Calculated properties

YAuCd (P$\bar{6}$2m) | DFT-r2SCAN | bulk modulus K: 88 GPa
K2Ta3Se9 (Cm), no spin | DFT-r2SCAN | density: 5.15 g/cm³ | cohesive energy of the solid: 4.39 eV/atom | DOS at the Fermi level: 0.182 per eV per atom
NiInO$_{3}$ (Cmcm) | r2SCAN+U | formation enthalpy: -1.35 eV/atom
TeS$_{2}$ (C2) | DD-r2SCANH with spin-orbit coupling | offset of the lowest direct gap above the band gap computed with DD-r²SCANH: 0.37 eV
SrSi2O2N2 (Cmc21) | DFT-PBE | magnetization M: 0.00 Bohr magnetons per atom
Mo3TeS3 (R-3) | r2SCAN+rVV10 | magnetization M: 0.00 Bohr magnetons per atom
Ti$_{3}$VMo$_{3}$ (P2/m), spin-paired calculation | r2SCAN+rVV10 | density: 7.38 g/cm³ | cohesive energy of the solid: 5.44 eV/atom | DOS at the Fermi level: 1.128 per eV per atom
TaBe$_{2}$B$_{6}$ (P6$_{3}$/mmc) | DFT-r2SCAN | density: 5.98 g/cm³ | cohesive energy of the solid: 5.96 eV/atom | DOS at the Fermi level: 0.17 per eV per atom
RbAgTiTe$_{3}$ (P2$_{1}$/m) | r2SCAN+rVV10 | V/N: 30.2 Å3/atom
KAlICl$_{3}$ (Pna2$_{1}$) | DFT-r2SCAN | V/N: 32.3 Å3/atom
K$_{3}$La$_{2}$Sb$_{3}$ (Cmcm) | DFT-HSE06 | calculated electronic band gap: 0.85 eV
NiScAsO$_{6}$ (P312) | r2SCAN+U | formation enthalpy: -1.93 eV/atom
Li$_{2}$CuP (P6$_{3}$/mmc) | DFT-r2SCAN | V/N: 13.4 Å3/atom; vs expt.: volume = 13.67 Å³/atom (150 K, diffraction)
YNpIr3In (P-3m1) | DFT-r2SCAN | V/N: 19.1 Å3/atom
KRuO$_{3}$ (R$\bar{3}$c) | DFT-HSE06 | calculated minimum direct band gap: 2.20 eV
ordered Sn$_{0.5}$Si$_{0.5}$P (R3m) | DFT-r2SCAN | magnetization M: 0.00 Bohr magnetons per atom
defect chalcopyrite CdAl2S4 (I-4) | DD-r2SCANH with spin-orbit coupling | offset of the lowest direct gap above the band gap computed with DD-r²SCANH: 0.06 eV
Ti2Mn3Ga (C2/m) | DFT-r2SCAN | density: 6.22 g/cm³ | decomposition energy ΔE$_{d}$ (compound minus competing phases): 35 meV per atom | cohesive energy of the solid: 3.86 eV/atom | DOS at the Fermi level: 0.85 per eV per atom
Li$_{2}$ZrP$_{2}$ (P$\bar{3}$m1) | DFT-HSE06 | calculated minimum direct band gap: 1.00 eV
FePtSn (Amm2) | DFT-PBE | calculated electronic band gap: 0.00 eV
Fe$_{3}$AlO$_{6}$ (Pna2$_{1}$) | DFT-r2SCAN | density: 4.77 g/cm³ | decomposition energy ΔE$_{d}$ (compound minus competing phases): 37 meV per atom | cohesive energy of the solid: 5.52 eV/atom
CdH4O4Zn (P21) | DFT-HSE06 | calculated minimum direct band gap: 3.77 eV
Li$_{2}$CaGeO$_{4}$ (I$\bar{4}$2m) | DFT-HSE06 | calculated electronic band gap: 6.18 eV
anatase TiO$_{2}$ | DFT-r2SCAN | density: 3.88 g/cm³ | decomposition energy ΔE$_{d}$ (compound minus competing phases): -152 meV per atom | cohesive energy of the solid: 6.77 eV/atom; vs expt.: density = 3.894 g/cm³ (anatase, 298 K, X-ray density from lattice parameters), cohesive energy = 6.5625 eV per atom (anatase, 0 K)